Calculated properties

DFT (PBEsol) run on BaZrO₃ (space group P4mm, No. 99), at 8 GPa finished: volume = 14 Å³/atom [experiment: BaZrO3 (Pm-3m) at ambient pressure: volume = 14.73 Å³/atom (diffraction)]
DFT (PBEsol) run on RhCo₇ (space group C2/m, No. 12), -1% strain applied along the [001] axis finished: calculated band gap = 0.0 eV
CHGNet 0.3.0 (machine-learned potential) run on Cd₆S₃Se₂Te (space group P4/mmm, No. 123), at 6 GPa finished: volume = 22 Å³/atom
PBE+U run on RbCrV₂O₇ (space group P2/c, No. 13) finished: lattice constant a = 8.640 Å, lattice constant b = 4.958 Å, lattice constant c = 6.985 Å, β of the conventional cell = 101.1 °
PBE+U run on Ru₂MnO₆ (space group R3̄m, No. 166) finished: lattice constant a = 9.702 Å, lattice constant c = 10.66 Å
DFT (PBE) run on CdHgZnTe₃ (space group Cc, No. 9) (remark: doubtful: the gap is so narrow that the bands may be inverted) finished: electron effective mass = 0.02 m_e
DFT (PBE) run on hexagonal close-packed Pd, relaxed from hcp finished: bulk modulus = 166 GPa [experiment: Pd (fcc, Fm-3m): bulk modulus = 180.8 GPa]
DFT (PBEsol) run on Ge₅SSe₂Te₂ (space group Cm, No. 8), -4.5% isotropic strain within the (001) plane finished: lattice constant a = 6.786 Å, lattice constant b = 3.815 Å, lattice constant c = 17.26 Å, density = 6.049 g/cm³, mean distance to the nearest neighbour = 2.660 Å, shortest distance from Ge to its first shell of neighbours = 2.539 Å
DFT (PBE) run on Rb₂PbSnBr₆ (space group P4/mmm, No. 123) finished: electron effective mass = 0.18 m_e
PET-OMat-S (machine-learned potential) run on MgCd₃Zn₂Te₆ (space group P3m1, No. 156) finished: volume = 34 Å³/atom
DFT-LDA run on Si₅C₃Ge₂ (space group I4̄m2, No. 119), +3% isotropic strain within the (001) plane finished: density of states within about 0.2 eV of the Fermi level = 0.105 states/eV per atom
r2SCAN meta-GGA run on LiNbNCl (space group P6̄m2, No. 187) finished: density of states within about 0.2 eV of the Fermi level = 0.474 states/eV per atom
MACE-MPA-0 (machine-learned potential) run on Li₇TaS₆ (space group R3, No. 146) (remark: without LO-TO splitting) finished: highest zone-center phonon = 399 cm-1
DFT (PBE) run on CuMnP (space group P4/nmm), -2.4% uniaxial strain along [100] finished: lattice constant c = 6.199 Å, density = 6.694 g/cm³, mean distance to the nearest neighbour = 2.305 Å, shortest distance from Mn to its first shell of neighbours = 2.245 Å, longest distance from Mn to its first shell of neighbours = 2.245 Å, mean transverse strain = 0.614 %
rev-vdW-DF2 run on GeSb₂Se₄, free-standing 2D crystal, +1.2% in-plane biaxial strain finished: mean distance to the nearest neighbour = 2.795 Å, height between the outermost atoms = 10.39 Å, shortest distance from Se to its first shell of neighbours = 2.653 Å, longest distance from Se to its first shell of neighbours = 3.012 Å
LDA (VWN) run on LiAgSn (space group P6₃/mmc, No. 194) (remark: doubtful) finished: density of states within about 0.2 eV of the Fermi level = 0.260 states/eV per atom